DFT-PBEsol gives hexagonal HfB2 (at 5 GPa) a volume of 10 Å³/atom. Experimentally, HfB2 (P6/mmm) at ambient pressure has a volume of 9.90 Å³/atom (diffraction).
RPBE predicts that alpha-Ta2C in P-3m1 (-2.4% biaxial strain in the (0001) plane) has a volume of 14 Å³/atom. When unstrained Ta2C (P-3m1) is measured, the volume is 13.77 Å³/atom (293 K, diffraction).